monoclinic Hf₃PtS₂Se₆ (No. 10); r²SCANh; theoretical energy band gap 0.94 eV
triclinic AlPS₂Se₂ (No. 1); MACE-MPA-0 (machine-learned potential) (remark: without LO-TO splitting); maximum zone-center phonon frequency (no LO-TO splitting) 460 cm⁻¹
Co2Cu2Ni3 (Cm); PBEsol; total magnetic moment per atom 0.71 Bohr magnetons per atom
MnC4N6 (P42/mnm); HSE06 (remark: not the ground state); max. atomic spin moment m_s 4.540 Bohr magnetons [experiment: MnC4N6 (Pnnm): ordered moment = 4.61 μB (for Mn, neutron powder diffraction)]
Rb2GeBr2I2 (I4/mmm), -1% biaxial strain in the (001) plane; PBEsol; hole eff. mass (directional harmonic avg.) 0.126 mₑ; energy difference ΔE with respect to the unstrained lattice 1.217 meV per atom; mean in-plane stress (negative in compression) -0.500 GPa
trigonal HfPt₂S₆ (No. 162); rev-vdW-DF2; elastic constant C13 17.91 GPa; elastic constant C33 28.44 GPa; elastic constant C44 2.97 GPa; ν_H 0.341
orthorhombic Ti₃SiC (No. 63); SevenNet-l3i5 (machine-learned potential); formation energy per atom -0.87 eV atom⁻¹
CoPt3 (P4/nmm); r²SCAN-L; near-Fermi-level density of states (DOS, window half-width ≈ 0.2 eV) 1.340 states/eV per atom; spin polarisation in the vicinity of the Fermi level -21.04 %; max. atomic spin moment m_s 1.897 Bohr magnetons [experiment: CoPt3 (L1_2 ordered, Pm-3m): ordered moment = 1.64 μB (for Co, bulk, chemically ordered, polarized neutron scattering)]
tetragonal Sr₂AlNbO₆ (No. 123), uniaxially strained by +1% along [001]; HSE06; theoretical smallest direct gap 2.560 eV; energy difference ΔE with respect to the unstrained lattice 0.775 meV per atom; uniaxial stress (tension positive) 2.249 GPa
SbTlF6 (R-3); AM05; arithmetic mean of the Voigt and Reuss shear moduli 3.94 GPa; polycrystalline Young's modulus (Hill) 10.20 GPa; elastic constant C11 14.45 GPa; elastic constant C12 3.58 GPa; elastic constant C13 6.38 GPa
BaTiAs2 (P63/mmc), on the lattice of BaHfAs2; LDA; theoretical energy band gap 0.00 eV
monoclinic K₂HgSe₂ (No. 12); optPBE-vdW; hole eff. mass (directional harmonic avg.) 1.019 mₑ
rhombohedral Cd₄Mg₃S₆Se (No. 160); PBEsol; hole eff. mass (directional harmonic avg.) 0.446 mₑ
SnSi7C2Ge6 (R3m), -1.6% biaxial strain in the (0001) plane; GFN1-xTB (tight binding); theoretical energy band gap 0.00 eV
GdZnSi (P-6m2); r2SCAN; elastic constant C12 55.89 GPa; elastic constant C13 40.14 GPa; elastic constant C33 135.8 GPa; elastic constant C44 66.94 GPa; max. atomic spin moment m_s 7.176 Bohr magnetons; ν_H 0.192
In3GaBSb5 (R3m), -3% uniaxial strain along [0001]; PBEsol; near-Fermi-level density of states (DOS, window half-width ≈ 0.2 eV) 0.102 states/eV per atom; energy difference ΔE with respect to the unstrained lattice 7.598 meV per atom; uniaxial stress (tension positive) -2.616 GPa
monoclinic MoWPt₄ (No. 12), +0.8% isotropic strain within the (100) plane; r2SCAN; near-Fermi-level density of states (DOS, window half-width ≈ 0.2 eV) 0.553 states/eV per atom; energy difference ΔE with respect to the unstrained lattice 3.559 meV per atom; mean in-plane stress (negative in compression) 4.622 GPa
monoclinic VMo₂ (No. 11); PET-OMat-S (machine-learned potential); mean atomic volume 15.0 Å³ per atom
2H-BaNiO₃ (No. 194), +1% isotropic strain within the (112̄0) plane; PBEsol (remark: doubtful: the result may have an error that comes from the set-up or the analysis); m_e* 1.32 mₑ
orthorhombic HgZn₃SeTe₃ (No. 38); B1WC; theoretical smallest direct gap 0.845 eV
tetragonal MnCuGa₂ (No. 123); WC; near-Fermi-level density of states (DOS, window half-width ≈ 0.2 eV) 0.393 states/eV per atom; ⟨v_F⟩ 4.879 10⁵ m/s; spin polarisation in the vicinity of the Fermi level 17.62 %; max. atomic spin moment m_s 2.294 Bohr magnetons; MCA energy (positive for easy-axis anisotropy) 0.086 meV per atom; volumetric magnetocrystalline anisotropy K_mc (positive for easy axis, negative for easy plane) 1.052 MJ/m³
monoclinic Si₂H₈N₂ (No. 14); MACE-MPA-0+D3(BJ) (machine-learned potential); mean atomic volume 10.5 Å³ per atom
LaScO2Se (Cmcm), +3.6% uniaxial strain along [100]; AM05; theoretical energy band gap 1.98 eV
CO₂-III (No. 64), uniaxially strained by +1.2% along [100]; rev-vdW-DF2; m_e* 0.73 mₑ